First-principles data

crystal, symmetry, system, theory, remark, result, lab value
B1 KH, -, -, r2SCAN+D3, -, E_form -0.3 eV per atom, "formation enthalpy = -57.7 kJ/mol (powder, tabulated standard enthalpy of formation)"
tetragonal HgIn2Te4, I-42m, -, r2SCANh, -, optical dielectric constant 8.82, "electronic permittivity = 8.57 (defect stannite, single crystal, in the basal plane, 300 K, infrared reflectivity)"
β-Na2S2, P63/mmc, on the r2SCAN structure, diffusion Monte Carlo, -, binding energy per atom relative to free atoms 3.07 eV per atom, -
CsCl-type TmCd, Pm-3m, -, HSE06+D3, -, mean atomic volume 24 Å3/atom, volume = 24.21 Å³/atom (diffraction)
BaGd2CuO5, Pnma, -, HSEsol, in its own antiferromagnetic order, magnetic moment 0.0 μB per atom, -
spinel Ge3N4, -, -, LAK, -, calculated E_g 2.8 eV, -
cubic AgSbO3, Fd-3m, -, rev-vdW-DF2, -, lattice parameter a 10.366 angstrom, a = 10.27 Å (powder X-ray diffraction)
H-phase Ti2AlC, -, -, PBE, -, lattice parameter a 3.066 angstrom; c 13.746 angstrom, "a = 3.058, c = 13.649 Å (polycrystal)"
orthorhombic BiO(IO3), Pca2_1, -, r2SCAN, -, binding energy per atom relative to free atoms 3.27 eV per atom, -
Pd(IO3)2, Pbca, on the r2SCAN+rVV10 structure, TASK, -, calculated minimum direct energy gap 1.67 eV, -
orthorhombic NaOsO3, Pnma, -, HSE06, in its own antiferromagnetic order, magnetic moment 0.0 μB per atom, -
tetragonal Mn2Sb, P4/nmm, -, vdW-DF3-opt2, -, mean atomic volume 16 Å3/atom, volume = 18.17 Å³/atom (diffraction)
double perovskite Cs2NaFeCl6, -, -, PBE+U, without LO-TO splitting, highest phonon wavenumber at q = 0 (without LO–TO splitting) 268 1/cm, "highest zone-centre phonon = 299.7 cm⁻¹ (single crystal, 110 K, polarised Raman scattering)"
ferroelectric LiNbO3, R3c, -, r2SCANh, "of the electrons alone, at long wavelengths", index of refraction 2.15; refractive index anisotropy (Δn) 0.0614, "refractive index = 2.2 (at 1060 nm, 298 K), size of the birefringence = 0.09 (single crystal, at 589 nm)"
beta-Ga2O3, C2/m, -, PBE0, -, low-frequency dielectric constant 11, static permittivity = 10 (approximate)
cubic CeN, Fm-3m, -, r2SCAN, -, mean atomic volume 16 Å3/atom, volume = 15.73 Å³/atom (diffraction)
MgFe2O4, Imma, -, AM05, -, m_spin(Fe) 3.23 μ_B, "MgFe2O4 (spinel, Fd-3m): ordered moment = 2.48 μB (for Fe, Fe3+ on octahedral B site, 14 mol% Mg on A sites, neutron diffraction)"
sulvanite Cu3NbSe4, P-43m, -, vdW-DF3-opt2, -, E_form -0.5 eV per atom, -
spinel Sn3N4, -, -, r2SCAN, -, E_form 0.1 eV per atom, -
tetragonal Pt2Si, I4/mmm, -, revPBE+D3, -, mean atomic volume 15 Å3/atom, volume = 15.49 Å³/atom (diffraction)
orthorhombic Ba3Dy2P4S16, Pbcn, -, SCAN, -, lattice parameter a 19.222 angstrom; cell parameter along the b axis 10.304 angstrom; c 12.671 angstrom, "a = 19.112, b = 10.265, c = 12.602 Å (293 K, diffraction, on the paper's own axes)"
Cs2Hg6S7, P42nm, -, HSE06+D3, -, lattice parameter a 13.890 angstrom; c 4.130 angstrom, "a = 14.063, c = 4.189 Å (215 K, diffraction)"
rhombohedral perovskite CsGeCl3, -, -, r2SCAN+D4, -, lattice parameter a 7.654 angstrom; c 9.425 angstrom, -
C15 YFe2, Fd-3m, -, LDA, -, mean atomic volume 14 Å3/atom, -